| crystal | symmetry | system | theory | remark | result | measured |
|---|---|---|---|---|---|---|
| BN | P-6m2 | (0001) biaxial strain, ε∥ = -4.5%, ε⊥ = 0 | DFT (r2SCAN) | doubtful | hole mass (harmonic mean over directions) 0.883 m_e | - |
| Cd3S2Se | I-4m2 | - | PBEsol+D3(BJ) | - | hole mass (harmonic mean over directions) 0.220 m_e | - |
| B3 AlP | - | (001) biaxial strain, ε∥ = +3%, ε⊥ = 0 | LDA (VWN) | - | hole mass (harmonic mean over directions) 0.316 m_e | - |
| cubic antiperovskite Ca3NSb | - | uniaxial [001] strain of +1.6%, laterally clamped | DFT (LDA) | doubtful: the gap is so narrow that the bands may be inverted | hole mass (harmonic mean over directions) 0.121 m_e | - |
| rock-salt MgO | - | -1.2% (111) biaxial strain | LAK | - | hole mass (harmonic mean over directions) 0.917 m_e; energy relative to the unstrained cell 4.000 meV/atom; mean in-plane stress, positive in tension -5.453 GPa | - |
| GaBP2 | P3m1 | +2.4% (0001) biaxial strain | DFT (LDA) | - | hole mass (harmonic mean over directions) 0.314 m_e; energy relative to the unstrained cell 13.69 meV/atom; mean in-plane stress, positive in tension 5.735 GPa | - |
| CaMoO4 | I4_1/amd | - | DFT (PBEsol) | doubtful | hole mass (harmonic mean over directions) 8.699 m_e | - |
| ordered Cd0.25Zn0.75O | P-43m | with the lattice vectors of MgZn3O4 | DFT (PBEsol) | doubtful: the gap is so narrow that the bands may be inverted | hole mass (harmonic mean over directions) 0.211 m_e | - |
| AlBAs2 | P-4m2 | - | DFT (PBE) | - | hole mass (harmonic mean over directions) 0.211 m_e | - |
| GaAlP2 | P-4m2 | - | DFT (r2SCAN) | - | hole mass (harmonic mean over directions) 0.297 m_e | - |
| NaCl-type SrS | - | +0.5% [001] uniaxial strain | optB86b-vdW | - | hole mass (harmonic mean over directions) 0.522 m_e; energy relative to the unstrained cell 0.215 meV/atom; uniaxial stress, positive in tension 0.585 GPa | - |
| 2H-CuInO2 | P6_3/mmc | - | DFT (r2SCAN) | doubtful | hole mass (harmonic mean over directions) 2.803 m_e | - |
| ordered Sc0.5Al0.5N | P4/mmm | +3.6% [110] uniaxial strain | WC | - | hole mass (harmonic mean over directions) 0.292 m_e | - |
| hexagonal Na3Sb | P63/mmc | - | DFT (r2SCAN) | - | hole mass (harmonic mean over directions) 0.354 m_e | - |
| rock-salt KCl | Fm-3m | at 4 GPa | r2SCAN+D3(BJ) | - | hole mass (harmonic mean over directions) 1.385 m_e | - |
| Zn3S2Se | I-4m2 | - | PBEsol+D3 | - | hole mass (harmonic mean over directions) 0.348 m_e | - |
| BeSO4 | I-4 | +2.4% biaxial strain in the (001) plane | DFT (PBEsol) | doubtful | hole mass (harmonic mean over directions) 5.726 m_e | - |
| GaAlO3 | R3m | -1% (0001) biaxial strain | r2SCAN+D3(BJ) | - | hole mass (harmonic mean over directions) 1.426 m_e; energy relative to the unstrained cell 1.486 meV/atom; mean in-plane stress, positive in tension -2.494 GPa | - |
| SrPb3Te4 | Pm-3m | - | SCAN | - | hole mass (harmonic mean over directions) 0.115 m_e | - |
| wurtzite SiC | - | - | DFT (PBE) | - | hole mass (harmonic mean over directions) 0.714 m_e | SiC (phase not stated): hole mass = 1 m_e |
| B2 CsBr | - | at 8 GPa | DFT (PBEsol) | - | hole mass (harmonic mean over directions) 0.689 m_e; shear modulus (Hill average) 23.52 GPa; Young's modulus (Hill average) 61.34 GPa; elastic constant C11 69.63 GPa; elastic constant C12 43.43 GPa | CsBr (CsCl type, Pm-3m) at ambient pressure: C12 = 8.07 GPa (single crystal, 298 K); CsBr (Pm-3m) at ambient pressure: shear modulus = 9 GPa (polycrystal, 260 K, Hill average computed from single-crystal elastic constants), C11 = 30 GPa (single crystal, 298 K, adiabatic); CsBr (cubic, Pm-3m) at ambient pressure: Young's modulus = 23 GPa (polycrystal, 293 K) |
| cadmium thiogallate (CdGa2S4) | - | - | SCAN | - | hole mass (harmonic mean over directions) 0.515 m_e | hole mass = 0.59 m_e (single crystal, 10 K, analysis of measured exciton spectra) |
| NaTlS2 | R-3m | - | DFT (r2SCAN) | doubtful | hole mass (harmonic mean over directions) 0.815 m_e | - |
| delafossite AgRhO2 | R-3m | - | DFT (PBEsol) | doubtful | hole mass (harmonic mean over directions) 2.026 m_e | - |